Simulation summary

Measurements on Si2Te3 (P-31c) find a formation enthalpy of -18.6 kcal/mol, or -0.161 eV/atom (298 K).
Task: estimate the rev-vdW-DF2 result for Si2Te3 (silicon telluride) (R-3m, #166).
Answer: formation energy 0.06 eV per atom

When Zn3(PO4)2 (phase not stated) is measured, the formation enthalpy is -2892 kJ/mol (298 K).
Task: estimate the DFT (r2SCAN) result for Zn3(PO4)2 (R3).
Answer: formation energy -2.08 eV per atom

Task: estimate the DFT (r2SCAN) result for ζ-N3Ti4.
Answer: formation energy -1.73 eV per atom

Task: estimate the DFT (r2SCAN) result for Ag6Cd3S3Sb4Se9 (R3, #146).
Answer: formation energy -0.29 eV per atom

Q: What does DFT (r2SCAN) give for TaMo8Fe (P4/m)?
A: The formation energy is 0.00 eV per atom.

Task: estimate the r2SCAN+rVV10 result for Sb2Se5 (antimony pentaselenide) (Cc, #9).
Answer: formation energy -0.11 eV per atom

Task: estimate the r2SCAN+rVV10 result for As4Br4Cd5Hg3 (P2/m, #10).
Answer: formation energy -0.43 eV per atom

Task: estimate the hybrid DFT (HSE06) result for Bi3K8O24Ta5 (R-3m, #166).
Answer: formation energy -2.10 eV per atom

Task: estimate the hybrid DFT (HSE06) result for N2SrZr (R-3m, #166).
Answer: formation energy -1.40 eV per atom

Task: estimate the DFT (r2SCAN) result for Ag3Br3IOY (P4/nmm, #129).
Answer: formation energy -1.31 eV per atom

Task: estimate the r2SCAN+rVV10 result for Hg2PbTe4 (I-4, #82).
Answer: formation energy -0.11 eV per atom

Task: estimate the DFT (r2SCAN) result for Ca6MgZrIr (P4/nmm).
Answer: formation energy -0.20 eV per atom

Q: What does DFT (PBEsol) give for C9Hf14Zr2 (P3m1, #156)?
A: The formation energy is -0.74 eV per atom.

Q: What does DFT (r2SCAN) give for Ca8Mg2NiPt (P-4m2, #115)?
A: The formation energy is -0.25 eV per atom.

Q: What does DFT (r2SCAN) give for ZnGa (I41md)?
A: The formation energy is 0.07 eV per atom.

Task: estimate the DFT (r2SCAN) result for Hf3V (Cmcm, #63).
Answer: formation energy 0.10 eV per atom

Task: estimate the HSE06+D3 result for CdGe2N2O2 (R-3m, #166).
Answer: formation energy -0.74 eV per atom

Task: estimate the DFT (r2SCAN) result for AlGeMo (Fdd2, #43).
Answer: formation energy -0.26 eV per atom

Q: What does r2SCAN+rVV10 give for CoF6K6LiO12Ta4 (P-3m1, #164)?
A: The formation energy is -2.93 eV per atom.

Q: What does DFT (r2SCAN) give for AlCl2Se2Y (P2/c, #13)?
A: The formation energy is -1.87 eV per atom.

Task: estimate the DFT (r2SCAN) result for Al3GeMgN5 (P2_1, #4).
Answer: formation energy -1.26 eV per atom

Q: What does DFT (r2SCAN) give for CNTa2 (P4/mmm, #123)?
A: The formation energy is -0.84 eV per atom.

Task: estimate the DFT (r2SCAN) result for Hf2Zr3B10 (P6/mmm).
Answer: formation energy -1.07 eV per atom

Task: estimate the hybrid DFT (HSE06) result for As2Cd3HgIn2S4 (P1, #1).
Answer: formation energy -0.53 eV per atom

Task: estimate the DFT (r2SCAN) result for In3N2Y7 (Cmmm, #65).
Answer: formation energy -1.05 eV per atom

Q: What does DFT (r2SCAN) give for CCdSc3 (Pm-3m, #221)?
A: The formation energy is -0.56 eV per atom.

Q: What does hybrid DFT (HSE06) give for Cd2InN4Ta (I-4, #82)?
A: The formation energy is -0.20 eV per atom.

Task: estimate the DFT (r2SCAN) result for IrOs2Zr6 (I4/mmm, #139).
Answer: formation energy -0.47 eV per atom

Q: What does hybrid DFT (HSE06) give for PdPt7S8 (P-4)?
A: The formation energy is -0.57 eV per atom.

Q: What does r2SCAN+rVV10 give for AgBiOS (P4/nmm, #129)?
A: The formation energy is -0.75 eV per atom.

As measured, MoS2 (P63/mmc) has a formation enthalpy of -275.7 kJ/mol (298 K).
Task: estimate the r2SCAN+rVV10 result for MoS2 (P-6m2).
Answer: formation energy -0.97 eV per atom

Task: estimate the DFT (PBEsol) result for Ga2Nb5Ta (P-4m2, #115).
Answer: formation energy -0.19 eV per atom